First-principles data

Ru₄BiP (ruthenium bismuth phosphide) [P4mm] by WC => density of states within about 0.2 eV of the Fermi level 0.965 states/eV per atom
FeTaSe2Te2 [P-6m2] by DFT-LDA => density of states within about 0.2 eV of the Fermi level 0.677 states/eV per atom, spin polarisation near the Fermi level -8.83 %, largest spin moment on one atom 1.801 μB
Co-Pd compound Co₅Pd [R32], -3% uniaxial strain along [1-100], other dimensions held by DFT (PBEsol) => density of states within about 0.2 eV of the Fermi level 0.869 states/eV per atom, spin polarisation near the Fermi level -66.54 %, largest spin moment on one atom 1.675 μB, uniaxial stress, positive in tension -12.87 GPa
rhombohedral Sb [R-3m], +1% biaxial strain in the (0001) plane by DFT (r2SCAN) (remark: doubtful) => density of states within about 0.2 eV of the Fermi level 0.049 states/eV per atom
Ni by WC => density of states within about 0.2 eV of the Fermi level 1.612 states/eV per atom, mean Fermi velocity 2.929 10⁵ m/s, spin polarisation near the Fermi level -78.94 %, largest spin moment on one atom 0.668 μB [experimental value: ordered moment = 0.6 μB (for Ni, reduced to saturation at 0 K)]
Ti-Nb-Li compound TiNb₃Li₄ [Im3̄m], -1% biaxial strain in the (111) plane by DFT-LDA => density of states within about 0.2 eV of the Fermi level 0.526 states/eV per atom, energy relative to the unstrained cell 1.847 meV/atom, mean in-plane stress, positive in tension -1.861 GPa
Sc-Nb-Sn compound ScNbSn₄ [F222], +3% biaxial strain in the (010) plane by DFT (PBEsol) => density of states within about 0.2 eV of the Fermi level 0.489 states/eV per atom, energy relative to the unstrained cell 27.78 meV/atom, mean in-plane stress, positive in tension 6.742 GPa
Al-Cu compound AlCu [P6₃/mmc] by r2SCAN+rVV10 => density of states within about 0.2 eV of the Fermi level 0.225 states/eV per atom, mean Fermi velocity 9.065 10⁵ m/s